Calculated properties

compound  symmetry  method  result  measured
(0001)-oriented trigonal Tc3CO surface  P-3m1  PBEsol  work function 6.8 eV  -
monoclinic ZrW2O8  P21/m  r2SCAN+rVV10  volume 14 Å³ per atom  ZrW2O8 (P213): volume 17.44 Å³/atom (diffraction)